Simulation summary

Within PBEsol, tetragonal ZrO2 (-1.2% biaxial strain in the (001) plane) (remark: without LO-TO splitting) is found to have a highest-frequency Γ mode without LO–TO splitting of 663 cm⁻¹. In experiments on unstrained ZrO2 (tetragonal, P42/nmc), the highest zone-centre phonon is 648 cm⁻¹ (powder, Raman spectroscopy).

Within CHGNet 0.3.0 (machine-learned potential), IrMnSb (F-43m) (on the lattice of NiMnSb) is found to have a modulus of rigidity (Hill average) of 6.89 GPa, an isotropic Young's modulus in the Voigt–Reuss–Hill (VRH) scheme of 20.40 GPa, an elastic constant C11 of 187.9 GPa, an elastic constant C12 of 175.8 GPa, an elastic constant C44 of 7.51 GPa and a Poisson's ratio from the Hill-averaged bulk and shear moduli of 0.481.